DFT results

formula  space group  method  remark  result  lab value
C$_{10}$H$_9$AuBrNS  P$\bar{1}$  DFT-HSE06  -  calculated E$_g$ (direct) 3.92 eV; calculated band gap including spin-orbit coupling 3.84 eV; calculated E$_g$^dir (with SOC) 3.85 eV  -
BiHoK$_2$S$_4$  P2/m  DFT-HSE06  4f levels left out  calculated E$_g$ (direct) 3.00 eV  -
AcFe$_2$O$_8$Rh  P2/m  DFT-HSE06  -  calculated E$_g$ (direct) 1.29 eV  -
CsK2CdBr5  I4/mcm  DFT-HSE06  -  calculated E$_g$ (direct) 4.17 eV; calculated band gap including spin-orbit coupling 3.96 eV  -
M'-O$_4$TaY  -  DFT-HSE06  -  calculated E$_g$ (direct) 6.12 eV; calculated band gap including spin-orbit coupling 5.69 eV; calculated E$_g$^dir (with SOC) 6.11 eV  optical gap 5.1 eV (at an unstated temperature, from absorption and luminescence, on a powder); O4TaY (C2/c): optical gap 5.0 eV (single crystal, absorption edge from Tauc plots of polarized transmittance)
Pb2TiO4  Pnma  DFT-HSE06  -  calculated E$_g$ (direct) 3.98 eV; calculated band gap including spin-orbit coupling 3.27 eV; calculated E$_g$^dir (with SOC) 3.70 eV  -
C20H28N6O6S2  P-1  DFT-HSE06  -  calculated E$_g$ (direct) 3.81 eV; calculated band gap including spin-orbit coupling 3.81 eV  -
Cs2IF  P4/nmm  DFT-HSE06  -  calculated E$_g$ (direct) 5.16 eV; calculated band gap including spin-orbit coupling 4.83 eV; calculated E$_g$^dir (with SOC) 4.83 eV  -